DFT results

NaHTe [C2] / r2SCAN (remark: doubtful) / hole mass (harmonic mean over directions): 0.999 m_e
TiMo2Se6 [P3m1] / HSE06+D3(BJ) / elastic constant C33: 71.84 GPa / elastic constant C44: 25.98 GPa / Poisson's ratio (Hill average): 0.220
Al₇CuBa₂ [P-4m2] / OFR2 / calculated band gap: 0.00 eV
beta-Zn₂BaP₂ / r2SCAN / density: 5.153 g/cm³ / mean distance to the nearest neighbour: 2.652 Å / lattice constant a: 4.003 Å / lattice constant c: 13.28 Å / mean distance from the Zn site to its 4 nearest neighbours: 2.466 Å; vs lab value: a = 4.019, c = 13.228 Å (diffraction)